DFT results

At the rev-vdW-DF2 level, ZrSe2 in R-3m (at 3 GPa) shows a mean atomic volume of 24.0 Å³ per atom. At the OFR2 level, W2Si3C5 in P3m1 shows a mean atomic volume of 11.4 Å³ per atom. At the rVV10 level, YHAt2 in P63/mmc shows a mean atomic volume of 28.8 Å³ per atom. At the PET-OMAD-S (machine-learned potential) level, AlPd2Y in P6_3/mmc shows a mean atomic volume of 18.2 Å³ per atom. According to r2SCAN+D3(BJ), TaRb2CsPo4 in I-42m has a mean atomic volume of 46.0 Å³ per atom. At the DFT (PBEsol) level, Mo2MgO4 in Fd-3m shows a mean atomic volume of 10.9 Å³ per atom. At the PET-MAD-S 1.6 (machine-learned potential) level, RuGe2 in C2/m (-1% uniaxial strain along [100]) shows a mean atomic volume of 15.5 Å³ per atom. At the optB88-vdW level, 3R-NbSe2 (-1.5% uniaxial strain along [11-20]) shows a mean atomic volume of 22.7 Å³ per atom. Measurements on unstrained NbSe2 (R3m) find a volume of 21.62 Å³/atom (diffraction).